DFT results

| formula | space group | system | measured | functional | density of states within about 0.2 eV of the Fermi level [states/eV per atom] | Drude plasma energy (mean over directions) [eV] | resistivity times mean free path, ρλ (mean over directions) [10⁻¹⁶ Ω m²] | energy relative to the unstrained cell [meV/atom] | mean in-plane stress, positive in tension [GPa] |
|---|---|---|---|---|---|---|---|---|---|
| WC-type NbN | P-6m2 | -3% biaxial strain in the (10-10) plane, other dimensions held | NbN (Fm-3m): plasma energy = 10.6 eV (film, ellipsometry) | DFT (LDA) | 0.131 | 2.282 | 39.21 | 58.15 | -30.90 |